DFT results

SrTiSb₂ [R3̄m, #166] by PET-OMAD-S (machine-learned potential) → formation energy -0.68 eV per atom
K4Sr3CdBi4 [I-42m] by PET-OMAD-S (machine-learned potential) → formation energy -0.59 eV per atom
Pb5SSe2Te2 [Imm2] by MACE-MPA-0 (machine-learned potential) → formation energy -0.49 eV per atom
HfZrS4 [C2/c], sheet, 1 layer by PET-OMAD-S+D3(BJ) (machine-learned potential) → formation energy -1.55 eV per atom
K2Sr2Ge2O7 [P-3] by GGA-PBEsol → formation energy -2.07 eV per atom
Bi₃Se₄ [R3̄m, #166] by PET-OMat-S (machine-learned potential) (remark: doubtful: it includes the strain energy of another functional's geometry) → formation energy -0.30 eV per atom; vs observed: formation enthalpy -204.5 kJ/mol (powder, 298 K, EMF of concentration cells)
BaPt₂GeBi [P2₁/m, #11] by rMS-RPBEl (remark: doubtful: it includes the strain energy of another functional's geometry) → formation energy -0.69 eV per atom
KLi₂SbSe₄ [I4̄2m, #121] by HSE → formation energy -0.92 eV per atom